Simulation summary

Zn2Al3Sb3Se2 in Imm2 by DFT-HSE06 → calculated minimum direct energy gap 1.56 eV, density ρ 4.54 g/cm3, energy relative to the most stable decomposition products 19 meV per atom
Y2GeI2 in R-3m by rev-vdW-DF2 → calculated minimum direct energy gap 0.50 eV
KAlHF3 in P4bm by DFT-HSE06 → calculated minimum direct energy gap 7.62 eV
Si2TeO7 in P-1 by DFT-HSE06 → calculated minimum direct energy gap 5.24 eV
cotunnite-type stannous chloride in Pnma by r2SCAN+rVV10 → calculated minimum direct energy gap 3.60 eV; vs lab value: band gap 3.9 eV
Li4CuCl5 in I4/mmm by DFT-HSE06 → calculated minimum direct energy gap 4.74 eV
strontium calcium silicide (SrCaSi) in Pnma by DFT-HSE06 → calculated minimum direct energy gap 0.86 eV, density ρ 2.84 g/cm3, energy relative to the most stable decomposition products -19 meV per atom
RbSbF4 in P21/m by DFT-HSE06 → calculated minimum direct energy gap 5.71 eV, density ρ 3.73 g/cm3
lead(II) oxide in Pbcm by DFT-HSE06 → calculated minimum direct energy gap 3.62 eV, density ρ 8.52 g/cm3, energy relative to the most stable decomposition products 19 meV per atom; vs lab value: density 9.64 g/cm³ (massicot (orthorhombic)); PbO (P4/nmm): smallest direct gap 2.84 eV (300 K, optical absorption)
magnesium mercury oxide (MgHgO2) in R-3m by DFT-HSE06 → calculated minimum direct energy gap 3.68 eV
Cd2PCl2 in P21/c by DFT-HSE06 → calculated minimum direct energy gap 2.48 eV
aluminum antimonate in P2/c by DFT-HSE06 → calculated minimum direct energy gap 4.32 eV, density ρ 5.92 g/cm3, energy relative to the most stable decomposition products 13 meV per atom
Cu2ZnSnS4 in Pmn21 by DFT-HSE06 → calculated minimum direct energy gap 1.22 eV
zircon-type tantalum borate by DFT-HSE06 → calculated minimum direct energy gap 5.34 eV
CuSi4P3 in R3m by DFT-HSE06 → calculated minimum direct energy gap 0.41 eV, density ρ 3.04 g/cm3, energy relative to the most stable decomposition products 88 meV per atom
yttrium sulfide in R-3c by DFT-r2SCAN → calculated minimum direct energy gap 3.07 eV; vs lab value: Y2S3 (monoclinic, P21/m): band gap 2.58 eV
sodium aluminum oxide (Na7Al3O8) in P-1 by DFT-HSE06 → calculated minimum direct energy gap 4.59 eV
lanthanum diarsenide in Cc by r2SCAN+rVV10 → calculated minimum direct energy gap 1.08 eV
CsBa2I4Cl in I4/mcm by DFT-HSE06 → calculated minimum direct energy gap 4.57 eV
lithium perrhenate in P2/c by DFT-r2SCAN → calculated minimum direct energy gap 2.93 eV
K2HgF2 in I4/mmm by DFT-HSE06 → calculated minimum direct energy gap 3.06 eV
Zn2(TeO3)Cl2 in Pccn by DFT-HSE06 → calculated minimum direct energy gap 5.12 eV
CaSnS2 in I41/amd by DFT-HSE06 → calculated minimum direct energy gap 0.99 eV
Ba2ZnO2Br2 in C2/m by r2SCAN+rVV10 → calculated minimum direct energy gap 4.55 eV
strontium calcium cadmium oxide (SrCa2CdO4) in Cmmm by DFT-HSE06 → calculated minimum direct energy gap 4.56 eV
CuC6N4H8 in Fdd2 by DFT-HSE06 → calculated minimum direct energy gap 4.28 eV
2H-tantalum disulfide by r2SCAN+rVV10 → calculated minimum direct energy gap 0.22 eV
Li2GeN2 in P-3m1 by DFT-r2SCAN → calculated minimum direct energy gap 3.11 eV
rubidium zirconium palladium arsenide (Rb2ZrPdAs2) in P-4m2 by r2SCAN+rVV10 → calculated minimum direct energy gap 0.25 eV
lead iodide in Fm-3m by DFT-HSE06 → calculated minimum direct energy gap 2.75 eV; vs lab value: PbI2 (P-3m1): band gap 2.6 eV (300 K)
indium gallium oxide (InGa3O6) in R3 by DFT-HSE06 → calculated minimum direct energy gap 4.11 eV, density ρ 6.76 g/cm3, energy relative to the most stable decomposition products 52 meV per atom; vs lab value: In0.5Ga1.5O3 (alloy, monoclinic beta-Ga2O3 type (dominant), C2/m): band gap 4.55 eV (film)
cotunnite (lead chloride) by DFT-HSE06 → calculated minimum direct energy gap 4.97 eV; vs lab value: band gap 4.86 eV (orthorhombic, 5 K, from n=1 and n=2 excitons, assumed hydrogenic, exciton series)